First-principles data

| formula | space group | case | functional | theoretical band gap [eV] | measured |
|---|---|---|---|---|---|
| GeN$_8$Si$_2$SnZn$_4$ | P1, No. 1 | -3% axial strain in the [100] direction | HSE06@PBE | 3.32 | - |
| AsNSb$_2$ | P-4m2, No. 115 | - | HSEsol | 0.00 | - |
| AlN$_2$Sc | P3m1, No. 156 | pressure: 4 GPa | DFT (PBEsol) | 3.15 | - |
| α-Sn | - | pressure: 6 GPa | r2SCAN meta-GGA | 0.34 | Sn (α (gray tin), Fd-3m) at ambient pressure: band gap 0.0 eV (zero-gap) |
| HgN$_2$Si | I-42d, No. 122 | pressure: 2.5 GPa | HSE06@PBE | 1.70 | - |
| MgO$_2$Sn | Imma, No. 74 | (001) in-plane biaxial strain of +3% | HSE06 hybrid DFT | 2.44 | - |
| Sr2LaTaO6 | Pmm2 | - | WC | 2.41 | - |
| Al$_4$Se$_3$Te$_3$ | P2/m, No. 10 | - | HSE06 hybrid DFT | 0.00 | - |
| hexagonal SeZn | - | - | HSE06@PBE | 2.18 | band gap 2.8 eV (wurtzite) |
| AlAsGaSb | P3m1, No. 156 | +0.8% axial strain in the [0001] direction | DFT-LDA | 0.33 | - |
| AsNb$_2$O$_{10}$Ta | Pm, No. 6 | uniaxially strained by -3% along [010], zero transverse strain | DFT-LDA | 0.23 | - |
| Ge$_3$O$_8$Si | C2, No. 5 | (010) in-plane biaxial strain of -1.6% | DFT (PBE) | 3.64 | - |
| MoSe$_4$W | P-6m2, No. 187 | - | GW (G₀W₀@PBE) | 1.20 | Mo0.5W0.5Se2 (monolayer, P63/mmc): optical gap 1.57 eV (monolayer, 300 K, photoluminescence) |
| SrPbRu2O6 | Amm2 | - | DFT (PBE) | 0.00 | - |
| Ba$_3$HfO$_9$Pb$_2$ | P4/mmm, No. 123 | - | LAK | 0.00 | - |
| As$_2$MgSi | R-3m, No. 166 | (0001) in-plane biaxial strain of +3%, no out-of-plane cell relaxation | DFT (PBEsol) | 0.00 | unstrained As2MgSi (I-42d): band gap 1.83 eV |
| Cu$_2$Mg$_3$O$_5$ | Immm, No. 71 | - | PBEsol+D3(BJ)+U | 0.00 | - |
| MgO$_2$Zn | P-4m2, No. 115 | (001) in-plane biaxial strain of +1% | MS2 | 1.95 | Mg0.5Zn0.5O (alloy): band gap 4.5 eV (film, metastable solid solution) |
| Se | P3$_1$21, No. 152 | (0001) in-plane biaxial strain of +3% | HSE06@PBE | 1.31 | unstrained Se (grey (trigonal), P3121): band gap 1.8 eV |
| Fe$_2$LiNaP$_2$ | P4mm, No. 99 | (001) in-plane biaxial strain of -1% | DFT (PBE) | 0.00 | - |
| Ba$_2$O$_6$TiZr | P4/mmm, No. 123 | uniaxially strained by -1.5% along [001], zero transverse strain | DFT-LDA | 1.82 | unstrained Ba2O6TiZr (alloy, Pm-3m): band gap 3.3 eV (diffuse reflectance) |
| AlMgO$_5$P | P2$_1$/c, No. 14 | shear strain of +3.38% between the [010] and [001] directions | HSE06 hybrid DFT | 6.96 | - |
| CuGdSb$_2$ | P4/nmm, No. 129 | (100) in-plane biaxial strain of -1.5%, no out-of-plane cell relaxation | DFT (PBE) | 0.00 | - |
| GaIn$_3$Te$_4$ | - | two-dimensional (2D) nanosheet, biaxial in-plane strain ε = +4.5% | DFT-LDA | 0.52 | - |